DFT results

Within PBEsol, K6BiSbO8 (space group P2) (remark: doubtful) is found to have a hole conductivity effective mass (directional harmonic mean) of 4.275 m0.
Within AM05, AlB2N3 (space group Cmc21) (at 4 GPa) is found to have a theoretical energy band gap of 4.2 eV.
Pb4Bi2S5Te2 (space group R-3m) was studied in LDA, where its theoretical direct gap E_g,dir equals 0.149 eV.
Within LDA, GeSi2 (space group P3m1) is found to have an average volume per atom of 21 Å³ per atom.
GeSiN2O (space group Cm) (-1.5% isotropic strain within the (100) plane) was studied in PBEsol, where its hole conductivity effective mass (directional harmonic mean) equals 1.817 m0, its elastic strain energy equals 5.553 meV per atom and its mean in-plane stress σ_∥ (positive = tensile) equals -4.495 GPa.
Within TPSS, MnCoS2 (space group R-3m) (-2% uniaxial strain along [0001]) is found to have a net magnetic moment μ of 1.4 μB/atom.
Within CHGNet 0.3.0 (machine-learned potential), Ba2BiTaO6 (space group P4/mmm) (at 4 GPa) is found to have an average volume per atom of 16 Å³ per atom.
InGa2Sb3 (space group I-4m2) (-1.2% isotropic strain within the (100) plane) was studied in r2SCAN, where its elastic strain energy equals 3.120 meV per atom and its mean in-plane stress σ_∥ (positive = tensile) equals -1.302 GPa.
Within PBE, MgZnO2 (space group C2/m) is found to have an average volume per atom of 10 Å³ per atom.
Within rSCAN, In3AlSb4 (space group Pmmm) (remark: doubtful: it includes the strain energy of another functional's geometry) is found to have a ΔH_f of 0.1 eV atom⁻¹.
Within r2SCAN, Te3MoO12 (space group P4/mmm) is found to have a theoretical density of 5.224 g/cm3, an a of 5.322 Å, a unit-cell edge length c of 7.526 Å and an average distance from the Te site to its 5 nearest neighbors of 1.882 Å.
K2MgHfO4 (space group C2/m) (uniaxially strained by -1% along [001]) was studied in PBEsol, where its a equals 12.25 Å, its b equals 3.202 Å, its unit-cell edge length c equals 5.477 Å, its theoretical density equals 5.389 g/cm3, its mean nearest-neighbour distance equals 2.239 Å and its min. K–1NN distance equals 2.663 Å.
GaInNSb (space group P3m1) (at 1 GPa) was studied in rVV10, where its relative volume change equals -2.166 %.
Within LDA, ScInGa2O6 (space group R3) (uniaxially strained by -2% along [1-100]) is found to have a theoretical direct gap E_g,dir of 2.901 eV.
In the lab, YCrO3 (Pnma) shows an ordered moment of 2.45 μB (for Cr, at 12 K, by neutron diffraction, on a powder). YCrO3 (yttrium chromite) (space group Pnma) was studied in PBE+U, where its largest atomic spin magnetic moment equals 2.880 Bohr magnetons.
Within PBEsol, 211 MAX phase Hf2AlC is found to have a theoretical energy band gap of 0.0 eV.
Within rigid-ion Morse (force field), Ba3ZrTi2O9 (space group Pmm2) (strained +1.12% in shear between [100] and [010]) (remark: doubtful) is found to have an elastic strain energy of 0.582 meV per atom and a τ_shear of 1.230 GPa.
Within PBE, Sr2ZrSi2O8 (space group P4bm) is found to have a theoretical energy band gap of 3.9 eV.
PtTe (space group R-3m) was studied in r2SCAN+rVV10, where its electronic DOS in a window of about ±0.2 eV centered on the Fermi energy equals 0.441 states/eV per atom and its average v_F equals 8.329 10⁵ m/s.
Within r2SCAN, Zr2WMoN4 (space group Cm) (+0.5% isotropic strain within the (001) plane) is found to have an a of 12.77 Å, a b of 3.006 Å, a unit-cell edge length c of 5.106 Å, a theoretical density of 9.583 g/cm3, a mean nearest-neighbour distance of 2.209 Å and a min. Zr–1NN distance of 2.242 Å.
InGaSeTe (space group Ima2) was studied in r2SCAN, where its hole conductivity effective mass (directional harmonic mean) equals 0.317 m0.
Within GFN1-xTB (tight binding), BN (boron nitride) (space group P-6m2) (+3% [11-20] uniaxial strain, lateral dimensions fixed) is found to have a lowest optical-branch frequency at the BZ center (negative for an imaginary mode) of 11.26 1/cm.
Experiment gives unstrained TiO2 (anatase, I41/amd) a smallest direct gap of 3.5 eV. TiO2 (titanium dioxide) (space group P42/nmc) (constrained to the ZrO2 lattice) was studied in GW (G0W0 from LDA), where its theoretical direct gap E_g,dir equals 3.102 eV.
TaIr3 (space group Pm-3m) (constrained to the ZrIr3 lattice) was studied in PBE, where its bulk modulus B_0 equals 267 GPa.
Within CHGNet 0.3.0 (machine-learned potential), SnGe7 (space group Cm) (+2% isotropic strain within the (001) plane) is found to have an elastic strain energy of 1.175 meV per atom and a mean in-plane stress σ_∥ (positive = tensile) of 0.346 GPa.
BeIn2SiC2 (space group P-6m2) (on the lattice of BeAg2SiC2) was studied in LDA, where its theoretical energy band gap equals 0.0 eV.
Within PET-OMat-S (machine-learned potential), Li4GeSiTe6 (space group Cm) is found to have an arithmetic mean of the Voigt and Reuss shear moduli of 10.65 GPa, a VRH-averaged elastic modulus E of 27.50 GPa, a Voigt-Reuss-Hill Poisson ratio ν_VRH of 0.291, a longitudinal sound velocity v_l (polycrystalline) of 3.003 km s⁻¹, a transverse sound velocity v_t of the polycrystalline aggregate of 1.629 km s⁻¹ and a Debye temperature from elastic constants of 172.6 K.
Within SevenNet-0 (machine-learned potential), 4H-silicon carbide (space group P63mc) (-2.4% isotropic strain within the (0001) plane) is found to have an elastic strain energy of 19.58 meV per atom and a mean in-plane stress σ_∥ (positive = tensile) of -13.07 GPa.
Hf2TaNbC4 (space group C2/m) (+1.5% isotropic strain within the (001) plane) was studied in r2SCAN, where its electronic DOS in a window of about ±0.2 eV centered on the Fermi energy equals 0.293 states/eV per atom, its elastic strain energy equals 10.36 meV per atom and its mean in-plane stress σ_∥ (positive = tensile) equals 9.211 GPa.
WMoO6 (space group Pmma) (Pmma order with 67% unlike pairs) was studied in vdW-DF2, where its ΔH_f equals -2.4 eV atom⁻¹.
TiCoGa5 (space group P4/mmm) (+2% [001] uniaxial strain, lateral dimensions fixed) was studied in PBE, where its electronic DOS in a window of about ±0.2 eV centered on the Fermi energy equals 0.421 states/eV per atom, its elastic strain energy equals 2.962 meV per atom and its σ (uniaxial, tension positive) equals 3.445 GPa.
Within PBEsol, AlB3N2As2 (space group P3m1) is found to have a theoretical density of 4.495 g/cm3, a mean nearest-neighbour distance of 1.841 Å, an a of 3.137 Å, a unit-cell edge length c of 10.29 Å and an average distance from the As site to its 4 nearest neighbors of 2.003 Å.